DFT results

* ScIn2Al (I-4m2): HSE06 hybrid DFT heat of formation -0.30 eV per atom
* RbIrS2 (#164), on the lattice of KIrS2: MS1 theoretical energy gap 1.69 eV
* VW7 (P4/mmm): SCAN+rVV10 theoretical energy gap 0.00 eV
* CaCo2SiSb (#107), -2.4% biaxial strain in the (001) plane: r2SCAN meta-GGA (remark: without LO-TO splitting) highest Γ-point phonon frequency 412 1/cm
* V2TaSn (#63), on the lattice of Ti2TaSn: DFT (PBEsol) theoretical energy gap 0.00 eV
* Ag2HgSiSe4 (Pmn21), on the lattice of Ag2HgSiS4: r2SCAN+D3(BJ) theoretical energy gap 0.84 eV
* hexagonal PtSn: rVV10 heat of formation -0.55 eV per atom; vs measured: formation enthalpy = -117 kJ/mol (give or take 0.022, at 298 K, by direct calorimetry)
* NiRhAl2 (#156), on the lattice of NiCuAl2: r2SCAN meta-GGA average distance from each atom to its closest neighbor 2.436 angstrom, average of the 12 shortest interatomic distances from the Rh site 2.643 angstrom
* Cd2SrO3 (#164): HSE06 hybrid DFT theoretical energy gap 2.21 eV
* Ti2BP (#194): PET-OMAD-S (machine-learned potential) heat of formation -0.89 eV per atom
* CdHg4S3Te2 (#160): r2SCAN+rVV10 atomic volume 29.0 Å³ per atom
* GaAl3P2Sb2 (#160): SevenNet-0 (machine-learned potential) lowest zone-center optical phonon frequency (negative if imaginary) 29.05 1/cm
* aluminium arsenate (AlAsO4) (#216): r2SCAN meta-GGA heat of formation -2.11 eV per atom; vs measured: AlAsO4 (P3121): formation enthalpy = -1431.1 kJ/mol (298.15 K)
* Pb2AlNbO6 (Fm-3m): HSE06 hybrid DFT atomic volume 12.0 Å³ per atom
* InAl3Se4 (#186), at 3 GPa: CHGNet 0.3.0+D3(BJ) (machine-learned potential) atomic volume 22.7 Å³ per atom
* perovskite potassium tantalum oxide, -1% uniaxial strain along [111]: LDA (VWN) theoretical energy gap 2.05 eV; vs measured: unstrained KTaO3 (perovskite, Pm-3m): band gap = 3.5 eV
* ScPdAuZn (F-43m): r2SCAN meta-GGA DOS within ~0.2 eV of EF 0.446 states/eV per atom, avg. Fermi velocity vF 7.358 10⁵ m/s, orientationally averaged unscreened plasma frequency 6.374 eV, ρ0λ averaged over transport directions 9.399 10⁻¹⁶ Ω m²
* Sr2CuO3 (Immm), +2% uniaxial strain along [001], other dimensions held: HSE06 hybrid DFT DOS within ~0.2 eV of EF 0.091 states/eV per atom, elastic strain energy 3.533 meV per atom, stress along the uniaxial loading direction (positive for tension) 3.764 GPa
* FeRhCoSi (#216), +2% uniaxial strain along [001]: HSE06 hybrid DFT theoretical energy gap 0.00 eV
* Fr2K4I4BrCl (#8): r2SCAN meta-GGA atomic volume 45.8 Å³ per atom
* Sn2ScSbS5 (R3m): rVV10 lowest zone-center optical phonon frequency (negative if imaginary) 25.46 1/cm
* Ni9CuAg2 (#12): DFT (PBEsol) (remark: doubtful: it relaxed to a cell whose proportions differ from the given one's by over 8%) heat of formation 0.15 eV per atom
* NbVFe (#74), on the lattice of NbMnFe: r2SCAN meta-GGA (remark: without LO-TO splitting) highest Γ-point phonon frequency 430 1/cm
* LaZr2Ir2 (I4/mmm): r2SCAN meta-GGA atomic volume 22.8 Å³ per atom
* MgZn2In2Se6 (#1), +1% biaxial strain in the (100) plane: MACE-MPA-0 (machine-learned potential) (remark: without LO-TO splitting) highest Γ-point phonon frequency 276 1/cm
* Fe4Co2Al3Si3 (#44): r2SCAN meta-GGA average distance d_avg from Fe to the 8 nearest atoms 2.394 angstrom
* TiWN2 (#59): HSE06 hybrid DFT theoretical energy gap 0.00 eV
* Ba4PbO5 (#79), +3% biaxial strain in the (001) plane, other dimensions held: r2SCAN meta-GGA elastic strain energy 17.57 meV per atom, mean in-plane stress (negative in compression) 4.204 GPa
* NaH2I (#59): r2SCAN+D3(BJ) atomic volume 24.0 Å³ per atom
* MgHg2ZnSe4 (#111): DFT (PBEsol) (remark: without LO-TO splitting) highest Γ-point phonon frequency 280 1/cm
* MnFeSn2 (#225): MS1 magnetization M 1.64 Bohr magnetons per atom
* PtAu (R-3m): r2SCAN meta-GGA a-axis lattice constant 2.828 angstrom, lattice parameter c 14.12 angstrom, density 19.97 g/cc, average distance from each atom to its closest neighbor 2.828 angstrom, minimum distance from Au to any other atom 2.828 angstrom